Calculated properties

formula	symmetry	system	functional	remark	result	measured
BaCu3InS4	Ama2	Cd dopant on an In site, 1 out of 4	GGA-PBEsol	-	calculated maximum gap around the Fermi energy 0.830 eV; calculated energy gap between occupied and unoccupied states 0.000 eV	undoped BaCu3InS4 (Ama2): band gap 2.02 eV (UV-vis diffuse reflectance)
AgHgSBr	Pmma	Te dopant on a S site, 1 out of 8	HISS+SOC	-	calculated maximum gap around the Fermi energy 2.724 eV; calculated energy gap between occupied and unoccupied states 2.724 eV	-
Pb3CdTe4	R-3m	-	HSE	-	calculated maximum gap around the Fermi energy 0.798 eV; calculated energy gap between occupied and unoccupied states 0.798 eV	-
SrPd2S4	P2_1/m	neutral vacant Sr site, supercell of 28 atoms	r²SCAN	-	calculated maximum gap around the Fermi energy 0.889 eV; calculated energy gap between occupied and unoccupied states 0.000 eV	-
CsNbP2O8	C2/m	-	DD-RSH-CAM	-	calculated maximum gap around the Fermi energy 6.620 eV; calculated energy gap between occupied and unoccupied states 6.620 eV	-
MgZn2WO6	R3	neutral vacant Zn site (6-fold site), supercell of 40 atoms	TASK	-	calculated maximum gap around the Fermi energy 3.548 eV; calculated energy gap between occupied and unoccupied states 0.016 eV	-
RbGaPH	P3m1	neutral vacant H site, supercell of 36 atoms	GGA-PBEsol	-	calculated maximum gap around the Fermi energy 0.547 eV; calculated energy gap between occupied and unoccupied states 0.000 eV	-
YTlSSe	P63mc	Te substituting for Se, 1 in 8	HSE	-	calculated maximum gap around the Fermi energy 1.930 eV; calculated energy gap between occupied and unoccupied states 1.930 eV	-
TlHSnF6	P1	neutral F vacancy (site 6 of 6), 36-atom cell	HSE	-	calculated maximum gap around the Fermi energy 1.837 eV; calculated energy gap between occupied and unoccupied states 1.536 eV; total spin magnetic moment of the cell 1 μ_B; maximum atom-resolved spin moment 0.197 μ_B	-
Cd3ZnS2Te2	Pm	neutral vacant Cd site (site 1 of 3), supercell of 32 atoms	r²SCAN+D3(BJ)-ATM	-	calculated maximum gap around the Fermi energy 1.362 eV; calculated energy gap between occupied and unoccupied states 0.000 eV	-
ScGeSb3Te7	P3m1	Si substituting for Sb (site 3 of 3), 1 in 9	B1WC	doubtful	calculated maximum gap around the Fermi energy 0.366 eV; calculated energy gap between occupied and unoccupied states 0.000 eV; total spin magnetic moment of the cell 0.500 μ_B; maximum atom-resolved spin moment 0.068 μ_B	-
germanium(IV) sulfide	Fdd2	Bi dopant on a Ge site (site 1 of 2), 1 out of 12	LDA	-	calculated maximum gap around the Fermi energy 1.414 eV; calculated energy gap between occupied and unoccupied states 0.172 eV	undoped GeS2 (amorphous, glass): optical gap 3.2 eV (approximate)
SrYAgSe3	Cmcm	P dopant on a Se site (5-fold site), 1 out of 18	GGA-PBEsol	-	calculated maximum gap around the Fermi energy 1.139 eV; calculated energy gap between occupied and unoccupied states 0.000 eV	-
AgInSe2O8	C2/m	neutral vacant O site (site 1 of 3), supercell of 36 atoms	GW (G₀W₀@r²SCAN)	-	calculated maximum gap around the Fermi energy 4.005 eV; calculated energy gap between occupied and unoccupied states 4.005 eV	-
SrSn2Te3	P-3m1	neutral Sn vacancy, 24-atom cell	M06-HF	doubtful	calculated maximum gap around the Fermi energy 2.894 eV; calculated energy gap between occupied and unoccupied states 2.894 eV	-
MgAl2GeN4	Pm	As dopant on a N site (next to 1 Al, 1 Ge and 2 Mg), 1 out of 16	optB88-vdW	-	calculated maximum gap around the Fermi energy 0.800 eV; calculated energy gap between occupied and unoccupied states 0.800 eV	-
InGa3AlP5	Imm2	As dopant on a P site (site 3 of 5), doped with 10% arsenic	DSH	-	calculated maximum gap around the Fermi energy 2.145 eV; calculated energy gap between occupied and unoccupied states 2.145 eV	-
Cd4Hg3SeTe6	P1	-	evGW0@r²SCAN	-	calculated maximum gap around the Fermi energy 0.455 eV; calculated energy gap between occupied and unoccupied states 0.455 eV	-
Ba3Ti2S7	I4/mmm	-	revPBE0	-	calculated maximum gap around the Fermi energy 1.363 eV; calculated energy gap between occupied and unoccupied states 1.363 eV	-
Ti3Si5C8	Pm	-	HISS	-	calculated maximum gap around the Fermi energy 2.099 eV; calculated energy gap between occupied and unoccupied states 2.099 eV	-
InZnBr3	P1	Ag dopant on a Zn site (site 1 of 2), 1 out of 6	HSE	-	calculated maximum gap around the Fermi energy 2.926 eV; calculated energy gap between occupied and unoccupied states 0.000 eV	-
HCuOF	P2_1/c	neutral vacant O site, supercell of 32 atoms	r²SCAN+D4	doubtful	calculated maximum gap around the Fermi energy 0.914 eV	-
K7TaAs4	Pmn2_1	neutral vacant K site (16-fold site), supercell of 24 atoms	HSE	doubtful: the k-mesh, or the interpolation on it, may be too coarse	calculated maximum gap around the Fermi energy 1.285 eV	undoped K7TaAs4 (Pmn21): band gap 1.8 eV
K2NiF4-type Ba2ZrO4	-	-	DD-r²SCANH	-	calculated maximum gap around the Fermi energy 5.659 eV; calculated energy gap between occupied and unoccupied states 5.659 eV	-
KLiPdCl6	P312	neutral Ar interstitial, 27-atom cell	HSE	-	calculated maximum gap around the Fermi energy 2.633 eV; calculated energy gap between occupied and unoccupied states 2.633 eV	-
Ga2Al3N5	Imm2	-	HSE	-	calculated maximum gap around the Fermi energy 4.400 eV; calculated energy gap between occupied and unoccupied states 4.400 eV	Ga2Al3N5 (alloy, P63mc): band gap 5.0 eV (film, 10 K, band-edge photoluminescence peak)
Ca2BiAsO6	Cmc2_1	Sb dopant on a Bi site, 1 out of 4	HSE	-	calculated maximum gap around the Fermi energy 4.171 eV; calculated energy gap between occupied and unoccupied states 4.171 eV	-
tetragonal LaVO4	I41/amd	-	LDA+U+SOC	-	calculated maximum gap around the Fermi energy 2.935 eV; calculated energy gap between occupied and unoccupied states 2.935 eV	LaVO4 (monoclinic monazite, P21/c): band gap 3.4 eV (powder, 300 K, diffuse reflectance)
Zn8SSe7	P3m1	neutral Se vacancy (site 7 of 7), 48-atom cell	GGA-PBEsol	-	calculated maximum gap around the Fermi energy 1.352 eV; calculated energy gap between occupied and unoccupied states 1.352 eV	-
GdTlS2	R-3m	neutral interstitial Tl, supercell of 28 atoms	GGA-PBEsol	-	calculated maximum gap around the Fermi energy 0.767 eV; calculated energy gap between occupied and unoccupied states 0.000 eV	-
monoclinic InVO4	C2/m	-	HSE	-	calculated maximum gap around the Fermi energy 4.675 eV; calculated energy gap between occupied and unoccupied states 4.675 eV	-
delafossite cuprous aluminate	R-3m	Ta dopant on a Cu site, doped with 6.25% tantalum	HSE	-	calculated maximum gap around the Fermi energy 0.963 eV; calculated energy gap between occupied and unoccupied states 0.935 eV; total spin magnetic moment of the cell 2 μ_B; maximum atom-resolved spin moment 0.657 μ_B	-